{"compound": "HfSn₂S₅Se", "space_group": "Cm", "system": "two-dimensional (2D) nanosheet, N = 2 layers", "method": "PBE+D3(BJ)", "remark": "doubtful", "E_vac − E_VBM [eV]": 6.23}
{"compound": "SrPbTi₂O₆", "space_group": "Fm3̄m", "method": "revTPSS", "calculated energy gap [eV]": 1.98, "measured": "Pb0.5Sr0.5TiO3 (alloy): optical gap 3.55 eV (film)"}
{"compound": "ordered Ta₀.₂₅Nb₀.₇₅As₀.₂₅P₀.₇₅", "space_group": "Cm", "method": "r2SCAN", "formation energy from the elements [eV atom⁻¹]": -1.00}
{"compound": "wurtzite zinc sulfide", "system": "neutral V_Zn defect, -0.5% biaxial (0001) strain, 36-atom supercell, Zn-rich conditions", "method": "PBE", "E_f [eV]": 4.02}
{"compound": "defect chalcopyrite cadmium indium telluride", "system": "neutral Cdᵢ defect, periodic cell with 35 atoms", "method": "PBEsol", "maximum host-atom displacement Δr_max [Å]": 0.390}
{"compound": "ordered NiGe₀.₅Si₀.₅", "space_group": "P2₁/m", "method": "PBEsol", "remark": "without LO-TO splitting", "ω_max(Γ) [cm⁻¹]": 388}
{"compound": "cubic Laves phase ZrCo₂", "system": "Nb_Zr defect, 12.5% Nb substitution", "method": "optB88-vdW", "density of states within about 0.4 eV of the Fermi energy [states/eV per atom]": 1.317}
{"compound": "ScAl₂In₃N₆", "space_group": "P2/m", "method": "B3LYP", "calculated energy gap [eV]": 2.48}
{"compound": "zirconia (ZrO₂)", "space_group": "P4₂/nmc", "system": "(100) surface, slab thickness = 21.7 Å", "method": "PBE", "EA [eV]": 2.32, "measured": "ZrO2 (phase not stated): electron affinity 2.5 eV"}
{"compound": "Ni3PdSi4", "space_group": "Pm", "system": "In substituting for Si (site 4 of 4), 6.25% In", "method": "PBEsol", "density of states within about 0.4 eV of the Fermi energy [states/eV per atom]": 0.284}
{"compound": "silicon (Si)", "system": "(111) surface, hydrogen-terminated film, 9.5 Å thick", "method": "revTPSS", "E_vac − E_VBM [eV]": 4.92}
{"compound": "ordered Zr₀.₅Ti₀.₅N(110)", "space_group": "P4/mmm", "system": "slab thickness = 8.9 Å", "method": "PBEsol", "work function φ [eV]": 2.16}
{"compound": "Al5P3As2", "system": "(100) film, about 8 Å thick ({110} on the underlying cubic axes)", "method": "r2SCAN+D4", "EA [eV]": 4.22}
{"compound": "α-tin selenide", "space_group": "Pnma", "system": "two-dimensional (2D) nanosheet, 1 ML", "method": "rev-vdW-DF2", "calculated lowest direct bandgap [eV]": 0.979, "measured": "bulk SnSe (orthorhombic layered Pmcn, Pnma): smallest direct gap 1.05 eV (300 K, polarised white-light reflection/transmission)"}
{"compound": "K3Na3Sb2O8", "space_group": "P2", "method": "PBEsol", "average electron effective mass [mₑ]": 0.39}
{"compound": "HfSnS2Se2", "space_group": "P2/m", "system": "sheet, 2 layers", "method": "PBE", "work function φ [eV]": 6.02}
{"compound": "AgSn₂", "space_group": "Fm3̄m", "method": "PET-OMat-S (machine-learned potential)", "V/N [A^3/atom]": 26.1}
{"compound": "cubic tin dioxide(001)", "space_group": "Pa3̄", "system": "slab thickness = 5.1 Å", "method": "PBE+D3", "E_vac − E_VBM [eV]": 7.48, "measured": "SnO2 (P42/mnm): ionisation energy 8.6 eV"}
{"compound": "Hf₂N₂O(101)", "space_group": "I4/mmm", "system": "slab thickness = 3.7 Å", "method": "PW91", "remark": "doubtful: it includes the strain energy of another functional's geometry", "E_surf [J/m2]": 0.97}
{"compound": "zinc silicon nitride (ZnSiN₂)", "space_group": "R3m", "method": "PBEsol", "unit-cell parameter a [Å]": 3.055, "cell length c [Å]": 15.48}
{"compound": "lonsdaleite (C)", "space_group": "P63/mmc", "system": "(10-10) surface, 4.3 Å film, hydrogen-capped", "method": "r2SCAN+D4", "calculated lowest direct bandgap [eV]": 2.984, "measured": "bulk C (diamond, Fd-3m): smallest direct gap 7.02 eV (single crystal, 295 K, reflectance)"}
{"compound": "CuTiO₂(112̄0)", "space_group": "R3̄m", "system": "slab thickness = 7.3 Å", "method": "SevenNet-l3i5 (machine-learned potential)", "E_surf [J/m2]": 0.93}
{"compound": "ordered Ga₀.₂Al₀.₈As(112̄0)", "space_group": "R3m", "system": "slab thickness = 8.1 Å", "method": "PBE", "E_vac − E_VBM [eV]": 5.28}
{"compound": "Li₆VCl₈ Suzuki phase", "system": "neutral v_Cl defect (6-fold site), periodic cell with 30 atoms", "method": "BLYP", "calculated widest DOS gap near the Fermi level E_F [eV]": 2.972, "calculated energy gap between occupied and unoccupied states [eV]": 0.055}